Calculated properties

formula; space group; case; expt.; functional; result
ordered Si2.5Ge0.5N4; Cc; C substituting for N (site 8 of 8), 1/16 substitution; -; DFT (r2SCAN); "a-axis length 7.818 Å; cell length b 13.64 Å; c-axis lattice parameter 5.709 Å; avg. dopant–NN distance (3 neighbors) 1.815 Å; change in average atomic volume 1.372 %"
anatase TiO2; I41/amd; under +2.4% of biaxial strain in the (001) plane; unstrained TiO2 (anatase, I41/amd): a = 3.784, c = 9.515 Å; DFT (PBE); "a-axis length 3.894 Å; c-axis lattice parameter 9.390 Å"
Mg5ZnO6; P2/m; -; -; DFT (PBE); "a-axis length 5.219 Å; cell length b 3.016 Å; c-axis lattice parameter 7.381 Å"
zinc-blende SiGe; F-43m; Ga substituting for Si, 1 in 16; -; DFT (PBEsol); "a-axis length 5.564 Å; avg. dopant–NN distance (4 neighbors) 2.434 Å; change in average atomic volume 0.411 %"
La2CuO4; Cmce; -; a = 5.37, b = 13.15, c = 5.406 Å (diffraction, on the paper's own axes); DFT (r2SCAN); "a-axis length 5.309 Å; cell length b 13.16 Å; c-axis lattice parameter 5.455 Å"
HfNb2CN2; P-3m1; O substituting for C, 1 in 4; -; DFT (PBEsol); "a-axis length 3.144 Å; c-axis lattice parameter 7.723 Å; avg. dopant–NN distance (6 neighbors) 2.372 Å; change in average atomic volume 0.421 %"
chalcopyrite silver selenogallate; -; Ge substituting for Ga, 1/8 substitution; -; DFT (PBEsol); "a-axis length 5.928 Å; c-axis lattice parameter 11.18 Å; avg. dopant–NN distance (4 neighbors) 2.523 Å; change in average atomic volume 0.980 %"
C1 Ge2 Si3; I-4m2; -; -; DFT (PBEsol); "a-axis length 3.611 Å; c-axis lattice parameter 15.61 Å"
Al3 N2 P1; P3m1; Fe substituting for Al (site 3 of 6), 1/18 substitution; -; DFT (PBE); "a-axis length 3.332 Å; c-axis lattice parameter 16.83 Å; avg. dopant–NN distance (3 neighbors) 2.115 Å; change in average atomic volume -0.184 %"
Al1 Ga2 In1 P4; I-42m; -; -; DFT (PBEsol); "a-axis length 5.548 Å; c-axis lattice parameter 11.13 Å"
KTaO3; Pm-3m; F substituting for O, 1 in 21; -; DFT (r2SCAN); "a-axis length 4.001 Å; avg. dopant–NN distance (2 neighbors) 2.205 Å; change in average atomic volume 0.808 %"
zinc aluminate; I41/amd; In substituting for Zn, 1/4 substitution; -; DFT (PBEsol); "a-axis length 5.802 Å; c-axis lattice parameter 8.209 Å; avg. dopant–NN distance (4 neighbors) 2.085 Å; change in average atomic volume 4.094 %"
zinc-blende InAs; F-43m; S substituting for As, 1 in 16; -; DFT (PBEsol); "a-axis length 6.087 Å; avg. dopant–NN distance (4 neighbors) 2.648 Å; change in average atomic volume 0.411 %"
Al1 In5 P6; Pm; Hg substituting for In (site 2 of 5), 1/10 substitution; -; DFT (PBE); "a-axis length 7.177 Å; cell length b 4.143 Å; c-axis lattice parameter 10.23 Å; avg. dopant–NN distance (4 neighbors) 2.560 Å; change in average atomic volume -0.236 %"
ordered GaP0.5Sb0.5; P3m1; -; -; DFT (PBEsol); "a-axis length 4.068 Å; c-axis lattice parameter 6.737 Å"
1T-nickel ditelluride; P-3m1; -; a = 3.86, c = 5.28 Å (C6), density = 7.52 g/cm³ (CdI2 type, X-ray density, second preparation, X-ray powder diffraction); DFT (PBEsol); "a-axis length 3.828 Å; c-axis lattice parameter 5.151 Å; theoretical density 7.976 g/cc; average nearest-neighbor distance ⟨dNN⟩ 2.563 Å; shortest interatomic distance 2.563 Å"